crystal & space group & case & experiment & functional & remark & result \\
\hline
hcp Co & P63/mmc & - & volume = 11.08 Å³/atom (diffraction) & vdW-DF & - & volume 11.4 Å³/atom \\
WSSe & - & two-dimensional crystal, uniaxial Δa/a$_{0}$ = +1%, with a the shortest lattice vector & - & WC & - & electron affinity 3.83 eV \\
ordered In$_{0.5}$Ga$_{0.5}$P$_{0.625}$As$_{0.375}$ & Cm & uniaxial strain ε = +1.6% along [010] & - & DFT (PBE) & doubtful: the gap is so narrow that the bands may be inverted & mean electron mass 0.03 m_e \\
Cr$_{5}$B$_{2}$Si & I4/mcm & - & - & DFT (PBEsol) & - & density of states within about 0.4 eV of the Fermi level 0.987 states/eV per atom \\
ordered Si$_{0.5}$Ge$_{0.5}$ & P3m1 & [1$\bar{1}$00], [0001] shear strain component = +2.25% & Si0.5Ge0.5 (alloy, amorphous): optical gap = 1.45 eV (film, hydrogenated a-Si,Ge:H, about 50 at.% Ge, glow discharge, Tauc plot) & GFN1-xTB (tight binding) & - & calculated band gap 0.28 eV \\
MoSi2-type AlAu$_{2}$ & - & - & - & AM05 & - & density of states within about 0.2 eV of the Fermi level 0.230 states/eV per atom; mean Fermi velocity 11.85 10⁵ m/s \\
BiSb$_{3}$SeTe$_{5}$ & R3m & uniaxial strain ε = -1.5% along [001] & - & PBE+D3(BJ) & - & lattice constant c 58.28 Å; density 6.954 g/cm³; mean distance to the nearest neighbour 3.007 Å; shortest distance from Bi to its first shell of neighbours 3.042 Å; longest distance from Bi to its first shell of neighbours 3.243 Å \\
zinc-blende gallium nitride & - & - & GaN (P63mc): volume = 11.52 Å³/atom (diffraction) & DFT (PBEsol) & - & volume 11.4 Å³/atom \\
ordered In$_{0.8}$Al$_{0.2}$P$_{0.4}$Sb$_{0.6}$ & R3m & - & - & DFT (PBEsol) & - & energy of formation -0.10 eV/atom \\
ilmenite-type manganese metagermanate & R$\bar{3}$ & under biaxial strain of +0.8% in the (0001) plane & - & rigid-ion Morse (force field) & - & energy relative to the unstrained cell 1.768 meV/atom; mean in-plane stress, positive in tension 3.335 GPa \\
NiPt & P-6m2 & +2.4% uniaxial strain along [0001] & - & DFT (PBEsol) & - & lattice constant a 2.664 Å; lattice constant c 4.285 Å; density 16.00 g/cm³; mean distance to the nearest neighbour 2.637 Å; shortest distance from Pt to its first shell of neighbours 2.637 Å; longest distance from Pt to its first shell of neighbours 2.664 Å \\
AgCu$_{2}$Al$_{3}$ & Fmm2 & - & - & DFT (PBEsol) & - & density of states within about 0.2 eV of the Fermi level 0.300 states/eV per atom \\
CsAu3O2 & P-3m1 & -1.5% biaxial strain in the (10-10) plane & - & DFT (PBE) & without LO-TO splitting & top optical phonon 534 cm-1 \\
Hf$_{3}$MoC$_{4}$ & Pm$\bar{3}$m & - & - & r2SCAN meta-GGA & - & density of states within about 0.2 eV of the Fermi level 0.328 states/eV per atom; shear modulus (Hill average) 197.7 GPa; Young's modulus (Hill average) 478.1 GPa; elastic constant C11 556.8 GPa; elastic constant C12 133.0 GPa; elastic constant C44 188.7 GPa \\
TaWTiN3 & P-6 & - & - & DFT (PBEsol) & - & lattice constant a 5.096 Å; lattice constant c 2.818 Å; density 11.91 g/cm³; mean distance to the nearest neighbour 2.046 Å \\
Ag$_{2}$Cu$_{3}$Al$_{5}$ & C2/m & - & - & PET-OMAD-S (machine-learned potential) & - & volume 14.9 Å³/atom \\